Calculated properties

crystal, space group, case, theory, cell volume per atom [Å^3/atom], observed
VW8, I4/mmm, -, PET-OMat-S (machine-learned potential), 15.9, -
orthorhombic Pd3Ag2Sb, "Cmmm, #65", -, OFR2, 16.4, -
tetragonal Sc5Co4Pd, "P4/mmm, #123", (001)-plane biaxial strain: -3%, MACE-MPA-0 (machine-learned potential), 15.3, -
wurtzite ZnS, "P63mc, #186", -, Stillinger-Weber (force field), 19.7, volume = 19.81 Å³/atom (diffraction)